Calculated properties

| compound | symmetry | case | method | remark | result | lab value |
|---|---|---|---|---|---|---|
| FeTiTe | F-43m, #216 | - | DFT (r2SCAN) | without LO-TO splitting | highest Γ-point phonon frequency 268 1/cm | - |
| Ti4Mg2CN | P-3m1, #164 | - | DFT (PBEsol) | - | electron-phonon resistivity at 300 K 28 uOhm cm | - |
| ZnNb5 | P-62m, #189 | - | r2SCAN+SOC | - | average volume per atom 18 Å3/atom | - |
| ZnPt2Au | P4/mmm, #123 | - | DFT (PBEsol) | - | E_form -0.3 eV/atom | - |
| Y4SbP2Se | P2/m, #10 | - | MACE-MPA-0 (machine-learned potential) | without LO-TO splitting | highest Γ-point phonon frequency 271 1/cm | - |
| CrMo3 | Immm, #71 | - | hybrid DFT (HSE06) | - | average volume per atom 14 Å3/atom | - |
| Nb3Ru4Cu | I4/mmm | - | MACE-MPA-0 (machine-learned potential) | - | lowest zone-center optical phonon frequency (negative if imaginary) 98.73 1/cm | - |
| Bi2Pd8PtNi | C2/m, #12 | at 6 gigapascals | DFT (r2SCAN) | - | average volume per atom 16 Å3/atom | - |
| alpha-B | - | - | MACE-MPA-0+D3(BJ) (machine-learned potential) | - | average volume per atom 7 Å3/atom | volume 7.32 Å³/atom (diffraction) |
| MgHgZnTe3 | Imm2 | - | DFT (PBEsol) | - | computed E_gap 0.7 eV | - |
| Zn4Co2Mn | R-3m, #166 | - | DFT (r2SCAN) | doubtful: the cells may differ in a second way, such as a distortion that only some of them made, so their differences needn't come from the stated change | average nearest-neighbor distance ⟨dNN⟩ 2.490 Å; cell length a 4.141 Å; unit-cell edge length c 18.20 Å; mean radius of the first coordination shell around the zinc site 2.640 Å | - |
| MgZnO2 | I41/amd | - | DFT (LDA) | - | computed E_gap 2.2 eV | Mg0.5Zn0.5O (alloy): band gap 4.5 eV (film, metastable solid solution) |